First-principles data

NaBiS2 [R-3m, #166] (-1.5% biaxial strain in the (0001) plane) was studied in GW (G₀W₀@PBEsol), where its computed bandgap energy equals 2.20 eV. Experiment gives NaBiS2 (alloy, Fm-3m) a band gap of 1.4 eV (nanostructure, optical absorption).